DFT results

DFT (PBE) predicts that AlCu (R-3m) has an electronic density of states near the Fermi level (within about 0.2 eV) of 0.324 states/eV per atom, a Fermi velocity averaged over the Fermi surface of 9.232 10⁵ m/s, an intraband plasma frequency ωp (isotropic average) of 8.306 eV, an ab-plane unscreened plasma frequency of 8.656 eV, a c-axis unscreened plasma energy of 7.558 eV and an orientationally averaged ρλ figure of merit of 7.531 10⁻¹⁶ Ω m².
DFT (PBEsol) predicts that trigonal GaAlN2 (P3m1) (-1% uniaxial strain along [11-20]) has an atomic volume of 10.9 Å³/atom.
DFT (PBE) gives In2GeSiO7 (Cm) an atomic volume of 12.9 Å³/atom.
DFT (PBE) predicts that monoclinic CoNiGeSi (Pm) (+1% uniaxial strain along [001]) has an electronic density of states near the Fermi level (within about 0.2 eV) of 0.364 states/eV per atom, an E_strained − E_unstrained of 0.620 meV atom⁻¹ and a uniaxial stress (tension positive) of 1.620 GPa.
DFT (PBE) gives tetragonal Ba2ScBiO6 (P4/mmm) a bulk modulus of 114 GPa.
DFT (PBE) gives RbKLa2Se4 (C2/m) (remark: doubtful) a CBM effective mass of 0.67 m_e.
DFT (PBE) predicts that tetragonal CaMnAsBi (I4/mmm) has a lattice parameter a of 4.335 Å, a lattice parameter c of 20.83 Å, a density ρ of 6.429 g/cm^3, an avg. NN distance rNN of 2.871 Å, a min. Ca–1NN distance of 3.296 Å and a longest Ca–X distance (X = first-shell neighbor) of 3.408 Å.
DFT (PBE) predicts that cubic Sr2HfPbO6 (Fm-3m) has a calculated Eg (direct) of 2.419 eV.
DFT (PBE) gives hexagonal CdTe (P6_3mc) a calculated band gap of 0.56 eV. Experimentally, CdTe (P63mc) has a band gap of 1.47 eV (film, UV-Vis absorption).
HSE06@PBE predicts that Na3Li3Cl4I2 (P2/m) (+3% biaxial strain in the (100) plane) has a calculated band gap of 3.72 eV.
rigid-ion Morse (force field) gives baddeleyite (ZrO2) (-1.5% biaxial strain in the (001) plane) an atomic volume of 11.7 Å³/atom. In experiments on unstrained ZrO2 (P21/c), the volume is 11.88 Å³/atom (diffraction).
PBE+rVV10L predicts that Co3Pd3In2Bi2 (Pmm2) has a calculated band gap of 0.00 eV.
PET-OMat-S (machine-learned potential) predicts that tetragonal LiMnAs (P4/nmm) (+2% uniaxial strain along [110]) has an E_strained − E_unstrained of 2.574 meV atom⁻¹ and a uniaxial stress (tension positive) of 2.669 GPa.
B3LYP gives wurtzite GaN (P6_3mc) a calculated band gap of 3.64 eV. When GaN (P63mc) is measured, the band gap is 3.42 eV (wurtzite, 300 K).
DFT-LDA predicts that tetragonal Mg2CdZnS4 (I-42m) (+1.2% biaxial strain in the (001) plane) has an E_strained − E_unstrained of 1.171 meV atom⁻¹ and an avg. in-plane stress (+ = tension) of 0.706 GPa.
DFT (PBE) gives monoclinic HfW3Mo2N6 (C2/m) (at 4 GPa) an electronic density of states near the Fermi level (within about 0.4 eV) of 0.372 states/eV per atom.
MACE-MPA-0 (machine-learned potential) predicts that rock-salt InN (-1.5% biaxial strain in the (001) plane) has an atomic volume of 12.7 Å³/atom. Measurements on unstrained InN (P63mc) find a volume of 15.39 Å³/atom (diffraction).
DFT (PBE) predicts that cubic BaZrO3 (Pm-3m) (at 3 GPa) has a wavenumber of the lowest-lying optical phonon at the Brillouin zone centre (negative if imaginary) of 93.80 cm-1, an ε∞ (isotropic average) of 4.866, a long-wavelength index of refraction (isotropic average) of 2.206 and a ne − no of 0.000. In experiments on BaZrO3 (Pm-3m) at ambient pressure, the electronic permittivity is 4.
DFT (PBEsol) gives FePtNi2 (R-3m) (-0.5% uniaxial strain along [0001]) a mean transverse normal strain of 0.136 %.
r2SCAN meta-GGA predicts that SnWS4 (P-6m2) (remark: doubtful: so small a gap may close between the k-points) has a calculated band gap of 0.08 eV.
RPBE gives Ti3W2Al11 (P4mm) (remark: doubtful: the average over energy may be far from the value at the Fermi level itself, and can even change the other way) an electronic density of states near the Fermi level (within about 0.4 eV) of 0.406 states/eV per atom.
DFT (PBE) predicts that TaNb2Co8Ni (Pmm2) has a largest single-site spin moment (m_max) of 0.648 μB.
r2SCAN+rVV10 predicts that orthorhombic TiGe2O6 (C222) has a formation energy of -2.21 eV per atom.
optB88-vdW predicts that orthorhombic CrSBr (Pmmn) (spins alternating (010) planes) has a net magnetization of 0.00 μB/atom. As measured, CrSBr (orthorhombic layered van der Waals, Pmmn) has a saturation moment per atom of 0.9167 μB (single crystal, in a saturating field, magnetization).
AM05 predicts that PbTi3Ge4 (Amm2) (on the lattice of PbSi3Ge4) has an electronic density of states near the Fermi level (within about 0.2 eV) of 0.899 states/eV per atom, a spin polarization near EF of 22.94 % and a largest single-site spin moment (m_max) of 0.426 μB.
DFT (PBE) gives monoclinic Fe2Co2Pd3Ni (P2/m) (-0.8% biaxial strain in the (001) plane) a net magnetization of 1.41 μB/atom.
LAK predicts that berlinite (AlPO4) (remark: doubtful: it includes the strain energy of another functional's geometry) has a formation energy of -2.94 eV per atom. Experimentally, it has a formation enthalpy of -1734 kJ/mol (berlinite, hexagonal, 298 K).
DFT (PBEsol) predicts that hexagonal HgZnS2 (P6_3mc) (+2.4% uniaxial strain along [11-20], other dimensions held) (remark: without LO-TO splitting) has a highest Γ-point phonon frequency of 319 cm-1.
PW91 gives Ga2AlN3 (P3m1) (P3m1 order with 17% unlike pairs) (remark: doubtful: it includes the strain energy of another functional's geometry) a formation energy of -0.71 eV per atom.
DFT (PBEsol) gives monoclinic VCrSe2 (C2/m) (-1% biaxial strain in the (001) plane) a net magnetization of 0.00 μB/atom.
DFT (PBEsol) predicts that L21 TiCo2Sn (+1% uniaxial strain along [110]) has a density ρ of 8.694 g/cm^3, an avg. NN distance rNN of 2.592 Å, a min. Sn–1NN distance of 2.597 Å, a longest Sn–X distance (X = first-shell neighbor) of 2.610 Å and a mean transverse normal strain of -0.286 %. As measured, unstrained TiCo2Sn (AlCu2Mn type, Fm-3m) has a density of 8.49 g/cm³ (X-ray density).
PBE+U gives orthorhombic Sr3Eu2Rh14B10 (Fmmm) a net magnetization of 0.48 μB/atom.